DFT results

alpha-MnS (No. 225), +1.2% biaxial strain parallel to (001) / PBE (remark: not the ground state) / density ρ: 4.274 g/cc / average nearest-neighbor distance: 2.535 angstrom / min. Mn–1NN distance: 2.535 angstrom / longest center-to-vertex distance in the Mn coordination polyhedron: 2.582 angstrom / out-of-plane strain normal to (001): -0.609 %; vs observed: unstrained MnS (Fm-3m): density 4 g/cm³ (green form)
AlB2-type ZrB2 (No. 191) / PBEsol / density ρ: 6.199 g/cc / average nearest-neighbor distance: 2.057 angstrom / a-axis length: 3.155 angstrom / cell length c: 3.508 angstrom / average of the 12 shortest interatomic distances from the Zr site: 2.528 angstrom; vs observed: density 6.17 g/cm³ (ceramic, hot-pressed), a = 3.169, c = 3.532 Å (C32)
In4C3 (No. 166) / PBEsol / density ρ: 7.025 g/cc / average nearest-neighbor distance: 2.224 angstrom / a-axis length: 3.730 angstrom / cell length c: 29.16 angstrom / average first-shell bond length around the In site: 2.295 angstrom
Ga4NP2As (R3m) / PBEsol / density ρ: 4.829 g/cc / average nearest-neighbor distance: 2.218 angstrom / a-axis length: 3.734 angstrom / cell length c: 36.71 angstrom / average first-shell bond length around the Ga site: 2.287 angstrom
CrAuS2 (No. 160) / PBE / density ρ: 7.135 g/cc / average nearest-neighbor distance: 2.368 angstrom / a-axis length: 3.540 angstrom / cell length c: 20.14 angstrom / average of the 5 shortest interatomic distances from the Au site: 2.742 angstrom; vs observed: a = 3.482, c = 21.463 Å (diffraction)
PtTi (No. 166) / PBE / density ρ: 12.64 g/cc / average nearest-neighbor distance: 2.765 angstrom / a-axis length: 2.891 angstrom / cell length c: 13.22 angstrom / shortest interatomic distance involving Pt: 2.765 angstrom
InScGaN3 (No. 44) / PBEsol / density ρ: 6.744 g/cc / average nearest-neighbor distance: 2.161 angstrom / a-axis length: 3.145 angstrom / length of lattice vector b: 4.546 angstrom / cell length c: 9.351 angstrom / average of the 6 shortest interatomic distances from the Ga site: 2.185 angstrom
TaWS2Se2 (P3m1) / PBE+D3(BJ) / density ρ: 8.432 g/cc / average nearest-neighbor distance: 2.480 angstrom / a-axis length: 3.289 angstrom / cell length c: 12.34 angstrom / average of the 6 shortest interatomic distances from the W site: 2.485 angstrom
Zr2CaBaO6 (No. 123) / r2SCAN / density ρ: 5.266 g/cc / average nearest-neighbor distance: 2.236 angstrom / a-axis length: 4.158 angstrom / cell length c: 8.312 angstrom / average of the 12 shortest interatomic distances from the Ba site: 2.983 angstrom
Mg3P (No. 221) / r2SCAN / density ρ: 2.316 g/cc / average nearest-neighbor distance: 2.975 angstrom / a-axis length: 4.208 angstrom / average of the 12 shortest interatomic distances from the P site: 2.975 angstrom
TaSi3C4 (No. 156) / PBEsol / density ρ: 5.770 g/cc / average nearest-neighbor distance: 1.928 angstrom / a-axis length: 3.138 angstrom / cell length c: 21.14 angstrom / average of the 4 shortest interatomic distances from the Ta site: 2.057 angstrom
AlFeCo2 (No. 65), ordered Cmmm structure with 67% unlike-atom pairs / PBEsol / density ρ: 7.471 g/cc / average nearest-neighbor distance: 2.424 angstrom / a-axis length: 5.657 angstrom / length of lattice vector b: 11.28 angstrom / cell length c: 5.591 angstrom
B2 ThP / r2SCAN / density ρ: 9.700 g/cc / average nearest-neighbor distance: 3.081 angstrom / a-axis length: 3.558 angstrom / average of the 8 shortest interatomic distances from the P site: 3.081 angstrom; vs observed: ThP (NaCl type, Fm-3m): density 8.81 g/cm³ (298 K, P-deficient)
α-PbF2 (Pnma) / rev-vdW-DF2 / density ρ: 8.441 g/cc / average nearest-neighbor distance: 2.455 angstrom / a-axis length: 6.454 angstrom / length of lattice vector b: 3.893 angstrom / cell length c: 7.680 angstrom / average of the 2 shortest interatomic distances from the Pb site: 2.458 angstrom; vs observed: density 8.445 g/cm³ (orthorhombic), a = 6.447, b = 3.902, c = 7.651 Å (cotunnite (alpha), powder, 300 K, Pnma setting, x-ray diffraction, on the paper's own axes)
AlScGaInSe6 (No. 146) / PBEsol / density ρ: 5.336 g/cc / average nearest-neighbor distance: 2.575 angstrom / a-axis length: 6.617 angstrom / cell length c: 17.98 angstrom / average of the 4 shortest interatomic distances from the Se site: 2.653 angstrom
BaO2 (No. 62) / r2SCAN / density ρ: 5.629 g/cc / average nearest-neighbor distance: 1.820 angstrom / a-axis length: 8.598 angstrom / length of lattice vector b: 5.367 angstrom / cell length c: 4.330 angstrom / shortest interatomic distance involving Ba: 2.501 angstrom; vs observed: BaO2 (tetragonal, I4/mmm): density 5.43 g/cm³
Li3InO2 (No. 67) / PBEsol / density ρ: 3.355 g/cc / average nearest-neighbor distance: 1.930 angstrom / a-axis length: 5.923 angstrom / length of lattice vector b: 7.515 angstrom / cell length c: 7.455 angstrom / average of the 2 shortest interatomic distances from the Li site: 1.888 angstrom
CoMnHf (No. 74) / PBEsol (remark: not the ground state) / density ρ: 12.16 g/cc / average nearest-neighbor distance: 2.505 angstrom / a-axis length: 4.647 angstrom / length of lattice vector b: 4.941 angstrom / cell length c: 6.956 angstrom / average of the 16 shortest interatomic distances from the Hf site: 2.868 angstrom
cubic perovskite NbSrO3 (No. 221), uniaxial [110] strain of -0.5% / PBE / density ρ: 5.671 g/cc / average nearest-neighbor distance: 2.195 angstrom / min. O–1NN distance: 2.029 angstrom / longest center-to-vertex distance in the O coordination polyhedron: 2.033 angstrom / mean ε_trans: 0.167 %
NbTa2HfC4 (No. 160) / r2SCAN / density ρ: 12.34 g/cc / average nearest-neighbor distance: 2.244 angstrom / a-axis length: 3.188 angstrom / cell length c: 31.25 angstrom / average of the 6 shortest interatomic distances from the Nb site: 2.252 angstrom
NbTiHf2O8 (No. 8) / PBEsol / density ρ: 6.399 g/cc / average nearest-neighbor distance: 1.935 angstrom / a-axis length: 12.78 angstrom / length of lattice vector b: 3.895 angstrom / cell length c: 6.821 angstrom / lattice parameter β (conventional cell): 106.9 deg
Cr3Si (No. 223) / PBE / density ρ: 6.652 g/cc / average nearest-neighbor distance: 2.323 angstrom / a-axis length: 4.513 angstrom / average of the 14 shortest interatomic distances from the Cr site: 2.622 angstrom; vs observed: density 6.5 g/cm³ (A15), a = 4.56 Å
Fe4B3 (C2/c) / PBEsol / density ρ: 7.338 g/cc / average nearest-neighbor distance: 1.948 angstrom / a-axis length: 6.355 angstrom / length of lattice vector b: 4.924 angstrom / cell length c: 7.539 angstrom / lattice parameter β (conventional cell): 101.1 deg
Ni4Pt2RuCo (No. 47) / LDA / density ρ: 13.92 g/cc / average nearest-neighbor distance: 2.516 angstrom / a-axis length: 3.534 angstrom / length of lattice vector b: 3.647 angstrom / cell length c: 7.265 angstrom / average of the 12 shortest interatomic distances from the Ru site: 2.566 angstrom